DFT results

r²SCAN predicts that europium boride (EuB$_{6}$) (space group No. 221) has an unscreened Drude ħω_p of 1.83 eV, an energy of the lowest plasmon mode of 17.92 eV, a fraction of incident sunlight absorbed by an opaque specimen of 70 %, a luminous transmittance T$_{lum}$ for a 10 nm thin film of 70 % and a ⟨ε$_{2}$^inter⟩ (800–2500 nm) of 12. Experiment gives it a plasma energy of 0.409 eV (single crystal, 20 K, sum rule on the measured Drude optical conductivity).
r²SCAN gives lanthanum zirconium rhodium germanide (La$_{2}$ZrRh$_{4}$Ge$_{3}$) (space group No. 115) an unscreened Drude ħω_p of 3.07 eV, a minimum principal-axis bare plasma energy ħω_p,min of 2.32 eV, an energy of the lowest plasmon mode of 14.69 eV, a fraction of incident sunlight absorbed by an opaque specimen of 49 %, a luminous transmittance T$_{lum}$ for a 10 nm thin film of 26 % and a bandwidth of hyperbolic dispersion of 0.00 eV.
r²SCAN predicts that intermetallic BaAgAuZn$_{2}$ (space group No. 44) has an unscreened Drude ħω_p of 4.93 eV, a minimum principal-axis bare plasma energy ħω_p,min of 4.47 eV, an energy of the lowest plasmon mode of 7.73 eV, a −ε$_{1}$/ε$_{2}$ at 633 nm of 1.1, a fraction of incident sunlight absorbed by an opaque specimen of 30 % and a luminous transmittance T$_{lum}$ for a 10 nm thin film of 34 %.
r²SCAN predicts that La$_{2}$Pd$_{6}$BAs (space group No. 166) has an unscreened Drude ħω_p of 2.66 eV, a minimum principal-axis bare plasma energy ħω_p,min of 2.42 eV, an energy of the lowest plasmon mode of 10.32 eV, a fraction of incident sunlight absorbed by an opaque specimen of 48 %, a luminous transmittance T$_{lum}$ for a 10 nm thin film of 30 % and a bandwidth of hyperbolic dispersion of 0.00 eV.
r²SCAN gives Nb2Fe3Pt (space group P63/mmc) an unscreened Drude ħω_p of 2.51 eV, a minimum principal-axis bare plasma energy ħω_p,min of 1.83 eV, an energy of the lowest plasmon mode of 18.13 eV, a −ε$_{1}$/ε$_{2}$ at 633 nm of 0.20, a fraction of incident sunlight absorbed by an opaque specimen of 36 % and a luminous transmittance T$_{lum}$ for a 10 nm thin film of 18 %.
r²SCAN predicts that intermetallic SrTa$_{2}$Ir$_{2}$ (space group No. 139) has an unscreened Drude ħω_p of 3.87 eV, a minimum principal-axis bare plasma energy ħω_p,min of 2.84 eV, an energy of the lowest plasmon mode of 14.64 eV, a fraction of incident sunlight absorbed by an opaque specimen of 51 %, a luminous transmittance T$_{lum}$ for a 10 nm thin film of 33 % and a bandwidth of hyperbolic dispersion of 0.00 eV.
r²SCAN gives Pt3Cu5 (space group Cmmm) an unscreened Drude ħω_p of 5.99 eV, a minimum principal-axis bare plasma energy ħω_p,min of 5.70 eV, a −ε$_{1}$/ε$_{2}$ at 633 nm of 0.41, a fraction of incident sunlight absorbed by an opaque specimen of 32 %, a luminous transmittance T$_{lum}$ for a 10 nm thin film of 24 % and a bandwidth of hyperbolic dispersion of 0.00 eV.
r²SCAN predicts that intermetallic Mg$_{8}$Pd$_{2}$Zn (space group No. 12) has an unscreened Drude ħω_p of 5.95 eV, a minimum principal-axis bare plasma energy ħω_p,min of 4.96 eV, an energy of the lowest plasmon mode of 11.35 eV, a −ε$_{1}$/ε$_{2}$ at 633 nm of 1.4, a fraction of incident sunlight absorbed by an opaque specimen of 21 % and a luminous transmittance T$_{lum}$ for a 10 nm thin film of 26 %.
r²SCAN gives intermetallic Hf$_{6}$MnZn$_{5}$ (space group No. 71) an unscreened Drude ħω_p of 2.36 eV, a minimum principal-axis bare plasma energy ħω_p,min of 2.05 eV, an energy of the lowest plasmon mode of 16.28 eV, a fraction of incident sunlight absorbed by an opaque specimen of 45 %, a luminous transmittance T$_{lum}$ for a 10 nm thin film of 17 % and a bandwidth of hyperbolic dispersion of 0.00 eV.
r²SCAN gives scandium hafnium phosphide (ScHfP$_{2}$) (space group No. 141) an unscreened Drude ħω_p of 5.32 eV, a minimum principal-axis bare plasma energy ħω_p,min of 4.74 eV, an energy of the lowest plasmon mode of 18.85 eV, a fraction of incident sunlight absorbed by an opaque specimen of 51 %, a luminous transmittance T$_{lum}$ for a 10 nm thin film of 44 % and a bandwidth of hyperbolic dispersion of 0.00 eV.
r2SCAN+rVV10 gives Y8Ge3SbTe4 (space group R-3m) an unscreened Drude ħω_p of 2.71 eV, a minimum principal-axis bare plasma energy ħω_p,min of 2.61 eV, an energy of the lowest plasmon mode of 0.71 eV, a width of the transparent region above the plasmon frequency of 0.19 eV, a fraction of incident sunlight absorbed by an opaque specimen of 63 % and a luminous transmittance T$_{lum}$ for a 10 nm thin film of 39 %.
r²SCAN gives intermetallic Pt$_{2}$Sn (space group No. 139) an unscreened Drude ħω_p of 7.58 eV, a minimum principal-axis bare plasma energy ħω_p,min of 7.01 eV, an energy of the lowest plasmon mode of 14.82 eV, a −ε$_{1}$/ε$_{2}$ at 633 nm of 0.22, a fraction of incident sunlight absorbed by an opaque specimen of 33 % and a luminous transmittance T$_{lum}$ for a 10 nm thin film of 30 %.
r²SCAN predicts that intermetallic Pd$_{5}$PtCu$_{6}$ (space group No. 12) has an unscreened Drude ħω_p of 6.27 eV, a minimum principal-axis bare plasma energy ħω_p,min of 5.45 eV, a −ε$_{1}$/ε$_{2}$ at 633 nm of 0.64, a fraction of incident sunlight absorbed by an opaque specimen of 30 %, a luminous transmittance T$_{lum}$ for a 10 nm thin film of 26 % and a bandwidth of hyperbolic dispersion of 0.00 eV.
r²SCAN predicts that nickel boride (NiB) (space group No. 141) has an unscreened Drude ħω_p of 4.27 eV, a minimum principal-axis bare plasma energy ħω_p,min of 3.61 eV, a fraction of incident sunlight absorbed by an opaque specimen of 44 %, a luminous transmittance T$_{lum}$ for a 10 nm thin film of 24 % and a ⟨ε$_{2}$^inter⟩ (800–2500 nm) of 28.
r²SCAN gives intermetallic Cr$_{2}$FeNi$_{9}$ (space group No. 123) an unscreened Drude ħω_p of 3.65 eV, a minimum principal-axis bare plasma energy ħω_p,min of 3.08 eV, an energy of the lowest plasmon mode of 11.97 eV, a −ε$_{1}$/ε$_{2}$ at 633 nm of 0.21, a fraction of incident sunlight absorbed by an opaque specimen of 33 % and a luminous transmittance T$_{lum}$ for a 10 nm thin film of 14 %.
r2SCAN+rVV10 predicts that intermetallic Sr$_{3}$Pt$_{2}$Bi$_{3}$ (space group No. 63) has an unscreened Drude ħω_p of 2.49 eV, a minimum principal-axis bare plasma energy ħω_p,min of 2.11 eV, an energy of the lowest plasmon mode of 12.14 eV, a fraction of incident sunlight absorbed by an opaque specimen of 56 %, a luminous transmittance T$_{lum}$ for a 10 nm thin film of 34 % and a bandwidth of hyperbolic dispersion of 0.00 eV.
r²SCAN predicts that lanthanum gold antimonide (La$_{2}$Au$_{3}$Sb) (space group No. 25) has an unscreened Drude ħω_p of 3.03 eV, a minimum principal-axis bare plasma energy ħω_p,min of 2.02 eV, an energy of the lowest plasmon mode of 12.02 eV, a fraction of incident sunlight absorbed by an opaque specimen of 50 %, a luminous transmittance T$_{lum}$ for a 10 nm thin film of 30 % and a bandwidth of hyperbolic dispersion of 0.00 eV.
r²SCAN predicts that tungsten aluminum boride (W$_{2}$AlB) (space group No. 194) has an unscreened Drude ħω_p of 5.09 eV, a minimum principal-axis bare plasma energy ħω_p,min of 3.16 eV, an energy of the lowest plasmon mode of 22.78 eV, a fraction of incident sunlight absorbed by an opaque specimen of 48 %, a luminous transmittance T$_{lum}$ for a 10 nm thin film of 31 % and a bandwidth of hyperbolic dispersion of 0.07 eV.
r²SCAN predicts that lanthanum iridium indium germanide (LaIr$_{4}$In$_{2}$Ge$_{4}$) (space group No. 121) has an unscreened Drude ħω_p of 2.32 eV, a minimum principal-axis bare plasma energy ħω_p,min of 1.43 eV, an energy of the lowest plasmon mode of 16.35 eV, a fraction of incident sunlight absorbed by an opaque specimen of 56 %, a luminous transmittance T$_{lum}$ for a 10 nm thin film of 22 % and a bandwidth of hyperbolic dispersion of 0.12 eV.
r²SCAN predicts that Sr2Rh4Sn3 (space group Cmce) has an unscreened Drude ħω_p of 2.54 eV, a minimum principal-axis bare plasma energy ħω_p,min of 2.42 eV, an energy of the lowest plasmon mode of 12.69 eV, a −ε$_{1}$/ε$_{2}$ at 633 nm of 0.28, a fraction of incident sunlight absorbed by an opaque specimen of 41 % and a luminous transmittance T$_{lum}$ for a 10 nm thin film of 30 %.
r²SCAN predicts that intermetallic Y$_{2}$Cu$_{2}$Ga$_{3}$ (space group No. 63) has an unscreened Drude ħω_p of 3.38 eV, a minimum principal-axis bare plasma energy ħω_p,min of 3.13 eV, an energy of the lowest plasmon mode of 14.02 eV, a fraction of incident sunlight absorbed by an opaque specimen of 45 %, a luminous transmittance T$_{lum}$ for a 10 nm thin film of 29 % and a bandwidth of hyperbolic dispersion of 0.00 eV.
r²SCAN predicts that Cm$_{3}$CoAl$_{3}$Ge$_{2}$ (space group No. 189) has an unscreened Drude ħω_p of 2.35 eV, a minimum principal-axis bare plasma energy ħω_p,min of 2.13 eV, an energy of the lowest plasmon mode of 15.08 eV, a fraction of incident sunlight absorbed by an opaque specimen of 49 %, a luminous transmittance T$_{lum}$ for a 10 nm thin film of 19 % and a bandwidth of hyperbolic dispersion of 0.00 eV.
r²SCAN gives tungsten hydride (WH) (space group No. 194) an unscreened Drude ħω_p of 5.11 eV, a minimum principal-axis bare plasma energy ħω_p,min of 3.64 eV, a fraction of incident sunlight absorbed by an opaque specimen of 46 %, a luminous transmittance T$_{lum}$ for a 10 nm thin film of 23 %, a bandwidth of hyperbolic dispersion of 0.00 eV and a ⟨ε$_{2}$^inter⟩ (800–2500 nm) of 24.
r²SCAN predicts that intermetallic Ca$_{3}$Pt$_{8}$Cu (space group No. 160) has an unscreened Drude ħω_p of 4.35 eV, a −ε$_{1}$/ε$_{2}$ at 633 nm of 0.42, a fraction of incident sunlight absorbed by an opaque specimen of 36 %, a luminous transmittance T$_{lum}$ for a 10 nm thin film of 26 %, a bandwidth of hyperbolic dispersion of 0.00 eV and a ⟨ε$_{2}$^inter⟩ (800–2500 nm) of 42.